PW91 predicts that ordered Sn₀.₁₂₅Si₀.₈₇₅C (space group P3m1, trigonal) (+6.75% shear strain between [11-20] and [0001]) has a calculated bandgap energy of 0.56 eV.

GGA-PBE predicts that a freestanding sheet of ordered In₀.₇₅Ga₀.₂₅Te (on the lattice of In3GaSe4) has a calculated minimum direct band gap of 0.931 eV.

PET-OMat-S (machine-learned potential) predicts that Ga₂Cu (space group P4/mmm, tetragonal) (on the lattice of Al2Cu) (remark: without LO-TO splitting) has a highest-frequency Γ mode without LO–TO splitting of 247 1/cm.

GGA-PBE gives Re₂ZnAl (space group P4/mmm, tetragonal) an average DOS within approximately ±0.2 eV of the Fermi level of 0.927 states/eV per atom and a mean carrier speed at the Fermi energy of 5.333 10⁵ m/s.

LDA gives Si₂GeO₆ (space group C2, monoclinic) a CBM effective mass of 0.53 m0.

LDA predicts that Cs₂K₃LiO₂Te (space group P-4m2, tetragonal) (remark: doubtful: it includes the strain energy of another functional's geometry) has a formation energy from the elements of -1.26 eV atom⁻¹.

r²SCAN gives La₂TaSbO₈ (space group Cm, monoclinic) (+2% biaxial strain in the (010) plane) (remark: doubtful) a directionally averaged hole effective mass (harmonic mean) of 2.307 m0.

GGA-PBE predicts that TiPt₂CoSi₄ (space group Pm, monoclinic) has an atomic volume of 14.7 Å³/atom.

revPBE predicts that rorisite (CaFCl) (space group P4/nmm, tetragonal) (+3.6% biaxial strain in the (100) plane) has a CBM effective mass of 0.80 m0.

EAM (force field) gives TiTaW₂Mo₄ (space group P4/mmm, tetragonal) (+1.5% biaxial strain in the (001) plane) a strain-induced change in total energy of 8.958 meV atom⁻¹ and a half-trace of the in-plane stress tensor (compression negative) of 5.818 GPa.

GGA-PBE predicts that Rb₂PbO₃ (space group Cmc2₁, orthorhombic) (-1% biaxial strain in the (001) plane) has a calculated minimum direct band gap of 1.318 eV.

GGA-PBE predicts that CoAg (space group P-6m2, hexagonal) has a total magnetic moment per atom of 0.86 Bohr magnetons per atom.

non-SCC DFTB (tight binding) gives orthorhombic tridymite (SiO2) (space group C2221) (-1.2% biaxial strain in the (001) plane) an atomic volume of 13.6 Å³/atom. In the lab, unstrained SiO2 (C2221) shows a volume of 15.08 Å³/atom (diffraction).

PET-OMat-S+D3(BJ) (machine-learned potential) gives ordered GaTe₀.₇₅Se₀.₂₅ (space group P3m1, trigonal) an elastic stiffness c44 of 9.18 GPa and a Hill-averaged Poisson ratio of 0.238.

RPBE gives Ca₃AsSb (space group Pmm2, orthorhombic) (-1% biaxial strain in the (001) plane) (remark: doubtful) a directionally averaged hole effective mass (harmonic mean) of 0.688 m0.

rev-vdW-DF2 predicts that InScAsI (space group P-6m2) (on the lattice of InGaAsI) has an average nearest-neighbor distance of 2.816 angstrom and a mean Sc-site bond distance (CN = 3) of 2.531 angstrom.